First-principles data

DFT-r2SCAN run on tetragonal GaInNa2Se4 [I-4, No. 82] (remark: without LO-TO splitting) finished: ω_max(Γ) = 248 cm-1
N12-SX run on cubic ZnCuTiMg [F-43m, No. 216] finished: density of electronic states g(E) within roughly 0.2 eV on either side of the Fermi level = 0.399 states/eV per atom, average band velocity magnitude at EF = 5.719 10⁵ m/s
DFT-r2SCAN run on tetragonal WNbC [P4/nmm, No. 129] finished: density of electronic states g(E) within roughly 0.2 eV on either side of the Fermi level = 0.476 states/eV per atom, direction-averaged ωp = 6.580 eV, in-plane Drude plasma frequency = 6.494 eV, ωp ∥ c = 6.747 eV, direction-averaged resistivity scaling figure of merit (ρ0λ) = 8.351 10⁻¹⁶ Ω m², ρλ perpendicular to the c-axis = 8.800 10⁻¹⁶ Ω m²
TM run on cubic AlAs, (110) in-plane biaxial strain of +1.5% finished: cell volume per atom = 23 Å^3/atom; vs measured: unstrained AlAs (F-43m): volume 22.67 Å³/atom (diffraction)
DFT-PBEsol run on rhombohedral GaIn2Y2N5 [R-3m, No. 166] finished: static relative permittivity = 46
DFT-HSE06 run on cubic RhRuMnGe [F-43m, No. 216] finished: E_form = -0.6 eV atom⁻¹
DFT-HSE06 run on trigonal Ga2Cd3 [P-3m1, No. 164], with the lattice vectors of Ag3Ga2 finished: lowest q = 0 optical phonon frequency ν_opt (minus sign if imaginary) = 39.68 cm-1
DFT-r2SCAN run on monoclinic SbTe5 [P2/m, No. 10], (001) in-plane biaxial strain of +2% finished: cell volume per atom = 34 Å^3/atom
DFT-r2SCAN run on trigonal Pt2NbSe3Te3 [P3m1, No. 156] finished: calculated band gap = 0.0 eV
DFT-HSE06 run on monoclinic ordered PbGe0.25Sn0.75 [P2, No. 3] finished: cell volume per atom = 37 Å^3/atom
DFT-PBEsol run on tetragonal SnHgAg2S4 [I-42m, No. 121], ε = +1% along [001], all other strain components zero (remark: without LO-TO splitting) finished: ω_max(Γ) = 323 cm-1
DFT-r2SCAN run on monoclinic SnCaBa2S4 [P2/m, No. 10] finished: average distance from S to its 6 nearest neighbors = 3.056 Å
DFT-HSE06 run on tetragonal TaYO4 [P4/nbm, No. 125] finished: E_form = -3.4 eV atom⁻¹; vs measured: TaYO4 (M' monoclinic, P2/c): formation enthalpy -2067 kJ/mol (powder, 298 K, oxide melt solution calorimetry with literature oxide enthalpies)
DFT-PBEsol run on Ag2MgGeSe2Te2 [C2], on the lattice of Ag2CdGeSe2Te2 finished: lowest q = 0 optical phonon frequency ν_opt (minus sign if imaginary) = 31.47 cm-1
DFT (LDA) run on trigonal Sn2HfS6 [P-3m1, No. 164] finished: calculated min. direct gap = 1.508 eV
DFT-r2SCAN run on orthorhombic ZnMoB4 [Immm, No. 71] finished: density of electronic states g(E) within roughly 0.2 eV on either side of the Fermi level = 0.303 states/eV per atom, direction-averaged ωp = 4.117 eV, direction-averaged resistivity scaling figure of merit (ρ0λ) = 13.43 10⁻¹⁶ Ω m²
DFT-r2SCAN run on trigonal ordered GaP0.5As0.5 [P3m1, No. 156], (0001) in-plane biaxial strain of -1% finished: cell volume per atom = 21 Å^3/atom
r2SCAN+SOC run on orthorhombic PdNa2ClBr3 [Amm2, No. 38] finished: cell volume per atom = 27 Å^3/atom
DFT-r2SCAN run on tetragonal Ir3Ru [P4/mmm, No. 123], with the lattice vectors of FeIr3 finished: density of electronic states g(E) within roughly 0.4 eV on either side of the Fermi level = 0.866 states/eV per atom, largest normal-mode wavenumber at the simulation cell's Brillouin-zone center = 250.6 cm-1
DFT-PBEsol run on rhombohedral Lu2MgGeO6 [R3, No. 146] finished: static relative permittivity = 14
DFT-r2SCAN run on SrMgAg5 [I-4m2], -1.5% uniaxial strain along [001] finished: average lateral strain = 0.394 %
DFT-HSE06 run on Hg6Se4TeS [Cm] (remark: doubtful: it includes the strain energy of another functional's geometry) finished: E_form = -0.3 eV atom⁻¹
PET-OMat-S (machine-learned potential) run on CsKRb2Li4Te4 [I4mm], -0.75% biaxial strain in the (001) plane finished: cell volume per atom = 33 Å^3/atom
SCAN+rVV10 run on cubic SrBa2SeO6 [Fm-3m, No. 225] finished: cell volume per atom = 15 Å^3/atom
DFT-PBEsol run on CaPdGa2Pb [I4mm] finished: calculated density = 7.577 g/cc, mean nearest-neighbour distance = 2.699 Å, lattice parameter along the a axis = 4.194 Å, unit-cell parameter c = 12.29 Å, avg. NN distance at the Pb site (5 neighbors) = 2.868 Å
DFT-HSE06 run on trigonal CuLi3Ni8 [P-3m1, No. 164] finished: density of electronic states g(E) within roughly 0.4 eV on either side of the Fermi level = 0.333 states/eV per atom, spin polarisation near the Fermi level = -30.10 %, maximum local spin moment = 0.961 μB
DFT-r2SCAN run on CoNiHg2 [P4/mmm] finished: lattice parameter along the a axis = 4.378 Å, unit-cell parameter c = 3.274 Å, calculated density = 13.73 g/cc, mean nearest-neighbour distance = 2.734 Å, average distance from Hg to its 8 nearest neighbors = 2.734 Å
r2SCAN+D3(BJ) run on monoclinic SiAs, under an applied pressure of 6 GPa finished: maximum distance from As to its first-shell neighbors = 2.369 Å, relative volume change = -13.00 %
DFT-HSE06 run on CdZnSSe [P63mc] finished: calculated band gap = 2.2 eV; vs measured: Cd0.5Zn0.5S0.5Se0.5 (wurtzite, P63mc): band gap 2.45 eV (film, 300 K, optical transmission)
optB88-vdW run on Sr2CuO3 [Immm], +2.4% biaxial strain in the (001) plane finished: cell volume per atom = 15 Å^3/atom; vs measured: unstrained Sr2CuO3 (Immm): volume 14.54 Å³/atom (diffraction)
DFT-PBEsol run on ZrRuSi [Pnma] (remark: doubtful: the average over energy may be far from the value at the Fermi level itself, and can even change the other way) finished: density of electronic states g(E) within roughly 0.4 eV on either side of the Fermi level = 0.543 states/eV per atom
DFT-HSE06 run on Au2ZnSiS2Te2 [C2] finished: avg. NN distance at the Au site (4 neighbors) = 2.727 Å